Simulation summary

[HISS] MnAu2Ag6 intermetallic (space group P-1, #2): density of states within about 0.2 eV of the Fermi level = 0.239 states/eV per atom, spin polarisation near the Fermi level = -5.64 %, largest spin moment on one atom = 4.624 μB
[r²SCAN+rVV10] tungsten sulfide WS2 (space group P-6m2, #187), pressure: 3 GPa: volume = 19 Å³ per atom; vs measured: WS2 (R3m) at ambient pressure: volume 17.74 Å³/atom (diffraction)
[HSE06+D3(BJ)] C4H6N2Te2Ge (space group Pmmn), at 4 GPa: calculated band gap = 2.8 eV
[OFR2] Ta2Nb3Au intermetallic (space group Cmmm, #65): density of states within about 0.2 eV of the Fermi level = 0.954 states/eV per atom
[DFT-r2SCAN] calcium titanium chloride CaTiCl6 (space group R-3, #148): bulk modulus = 21 GPa
[rev-vdW-DF2] AgCrP2S6 (space group P2/c, #13) (remark: not the ground state): formation energy = -0.4 eV per atom
[AM05] WMo2Al8 intermetallic (space group C2/m, #12): density of states within about 0.4 eV of the Fermi level = 0.199 states/eV per atom
[PBEsol+DMFT] Ta3NbFe4Co4Ga4 (space group P-43m, #215): largest lasting moment of a d shell in the paramagnet = 0.564 μB, largest instantaneous moment of a d shell = 1.747 μB, mass enhancement of the quasiparticles = 1.830
[SevenNet-0 (machine-learned potential)] Mg4RhHg2Ag intermetallic (space group R-3m, #166): elastic constant C44 = 9.54 GPa, Poisson's ratio (Hill average) = 0.420, longitudinal speed of sound in a polycrystal = 3.260 km/s, transverse speed of sound in a polycrystal = 1.211 km/s, elastic Debye temperature = 154.2 K
[rMS-RPBEl] strontium titanium oxide Sr2Ti3O8 (space group C2/m, #12): onset of strong absorption (10 per μm) = 3.744 eV, reflectance at 589 nm = 15.29 %, refractive index at 589 nm = 2.284, extinction coefficient at 589 nm = 0.000, refractive index at 193 nm = 2.531, extinction coefficient at 193 nm = 0.993
[DFT (LDA)] Al2TeO6 (space group P-31m, #162), +3% (11-20) biaxial strain, out-of-plane dimension fixed: electron effective mass = 0.27 electron masses
[DFT-r2SCAN] silver copper sulfide Ag3CuS2 (space group I41/a, #88): volume = 19 Å³ per atom; vs measured: Ag3CuS2 (I41/amd): volume 18.41 Å³/atom (diffraction)